Simulation summary

| Crystal | Symmetry | Method | Longitudinal sound speed [km/s] | Shear wave velocity [km/s] | θD [K] | experiment |
|---|---|---|---|---|---|---|
| V2CAs MAX phase | - | BEEF-vdW | 7.29 | 4.16 | 597 | Debye temperature 444 K (211 MAX phase, calorimetric) |
| LuNiSi3 | Cmmm | DFT (r2SCAN) | 6.17 | 3.71 | 487 | - |
| A15 Cr3Ir | - | r2SCAN+D4 | 5.44 | 3.16 | 442 | Debye temperature 449 K (calorimetric, specific heat) |
| orthorhombic zinc monoantimonide | Pbca | r2SCAN+rVV10 | 4.06 | 2.36 | 269 | longitudinal speed of sound 3.912 km/s (300 K, Hill average of the ultrasonic elastic constants of Balazyuk et al.), transverse speed of sound 2.206 km/s (polycrystal, 295 K, ultrasonic pulse-echo), Debye temperature 248 K (orthorhombic ZnSb, single crystal, calorimetric, heat capacity) |
| HfRh3 | Pm-3m | DFT-PBEsol | 5.52 | 3.06 | 410 | Debye temperature 400 K (calorimetric, annealed 3 h at 1700 C) |
| V2C | Pbcn | r2SCAN+D3 | 8.62 | 4.67 | 705 | V2C (phase not stated): Debye temperature 490 K (calorimetric, low-temperature specific heat) |
| Ba | Im-3m | DFT-PBEsol | 2.12 | 1.26 | 102 | longitudinal speed of sound 2080 m/s, or 2.08 km/s (295 K), transverse speed of sound 1160 m/s, or 1.16 km/s (295 K), Debye temperature 110.5 K (0 K) |
| A15 Nb3Ge | Pm-3n | RPBE | 5.35 | 2.54 | 328 | longitudinal speed of sound 5.78 km/s (300 K), transverse speed of sound 2.9 km/s (300 K), Debye temperature 302 K |
| Yb2Ni12P7 | P-6 | RPBE | 5.40 | 2.75 | 392 | - |
| LaAu2Ge2 | I4/mmm | revPBE+D3 | 3.80 | 1.96 | 239 | - |
| zinc telluride | - | DFT (LDA) | 3.90 | 2.10 | 231 | longitudinal speed of sound 3.8 km/s (298 K), Debye temperature 223 K (zincblende, from elastic constants, low-temperature limit) |
| β-FeSe | P4/nmm | DFT (r2SCAN) | 2.76 | 1.67 | 173 | Debye temperature 223 K (in the orthorhombic phase below about 90 K, from the low-temperature heat capacity, on a single crystal) |
| daubréelite (iron chromium sulfide) | - | DFT (LDA) | 5.67 | 3.01 | 403 | Debye temperature 250 K (cubic spinel, Moessbauer Debye temperature, Moessbauer spectroscopy) |
| MnGa4 | Im-3m | MS2 | 5.45 | 3.28 | 420 | Debye temperature 389 K (cubic PtHg4 type, calorimetric, relaxation calorimetry) |
| A15 Nb3Sn | Pm-3n | RPBE | 4.72 | 1.78 | 224 | Debye temperature 234 K (A15) |
| rubidium graphite | Fddd | rev-vdW-DF2 | 8.78 | 5.28 | 343 | Debye temperature 361.9 K (calorimetric, low-temperature calorimetry) |
| hafnium indium carbide MAX phase | - | MS2 | 4.89 | 2.95 | 375 | Debye temperature 330 K (211 MAX phase, calorimetric) |
| double perovskite barium nickel tungstate | - | revPBE+D3 | 5.38 | 3.00 | 420 | - |
| sodium iodide | Fm-3m | DFT (r2SCAN) | 2.88 | 1.65 | 168 | longitudinal speed of sound 2.72 km/s (298 K), transverse speed of sound 1.518 km/s (NaCl structure, polycrystal, derived from elastic constants and density, VRH average), Debye temperature 164 K (cubic, single crystal) |
| LiIn | Fd-3m | AM05 | 3.26 | 1.62 | 184 | - |
| lanthanum tritelluride | Cmcm | DFT-PBE | 2.27 | 1.31 | 85.8 | Debye temperature 180 K (from the low-temperature heat capacity, on a single crystal) |
| rutile manganese(II) fluoride | P4_2/mnm | DFT (r2SCAN) | 5.88 | 2.72 | 376 | longitudinal speed of sound 5.71 km/s (rutile, polycrystal), transverse speed of sound 2.802 km/s (rutile, 298 K, isotropic Hill average from single-crystal elastic constants, ultrasonic pulse), Debye temperature 392.4 K (rutile, 293 K, from elastic constants, Hill average of single-crystal constants, pulse ultrasonic) |
| zinc-blende AlAs | F-43m | vdW-DF2 | 5.68 | 3.41 | 383 | longitudinal speed of sound 5.7 km/s (approximate, derived from GaAs/AlAs superlattice line frequencies with elastic model, along growth axis, Raman folded acoustic phonons), Debye temperature 417 K (cubic, 300 K) |
| RbOs2O6 | Fd-3m | DFT (r2SCAN) | 5.88 | 3.43 | 466 | Debye temperature 186 K (β-pyrochlore) |